Volume: theory against experiment

manaksite (KNaMnSi4O10). Calculations give 13.95 Å³/atom with r2SCAN+U. Measurements give 13.92 Å³/atom (diffraction).

C18H20N4 (P-1). Calculations give 8.77 Å³/atom with r2SCAN+rVV10. Experiment gives 9.42 Å³/atom (223 K, diffraction).

C10H14F6N2O4V2 (P-1). Calculations give 9.19 Å³/atom with r2SCAN+rVV10. Measurements give 9.55 Å³/atom (93 K, diffraction).

ErMoB3 (P21/m). Calculations give 11.29 Å³/atom with DFT-r2SCAN and 11.63 Å³/atom with DFT-PBE. Experiment gives 11.31 Å³/atom (diffraction).

HgCo(SeCN)4 (I-4). Calculations give 24.66 Å³/atom with DFT-HSE06, 22.11 Å³/atom with DFT-r2SCAN and 21.58 Å³/atom with DFT-PBEsol. Experiment gives 21.00 Å³/atom (213 K, diffraction).

wadeite-type K2TiSi3O9. Calculations give 13.3 Å³/atom with DFT-HSE06, 13.19 Å³/atom with DFT-r2SCAN and 13.02 Å³/atom with r2SCAN+rVV10. In the lab it is 13.16 Å³/atom (diffraction).

demicheleite-(Br) (BiSBr). Calculations give 26.8 Å³/atom with DFT-PBEsol, 30.26 Å³/atom with PBE0 and 28.83 Å³/atom with DFT-r2SCAN. Measurements give 26.00 Å³/atom (diffraction).

C8H4K2O4 (P21/c). Calculations give 11.71 Å³/atom with r2SCAN+rVV10. Experiment gives 12.28 Å³/atom (293 K, diffraction).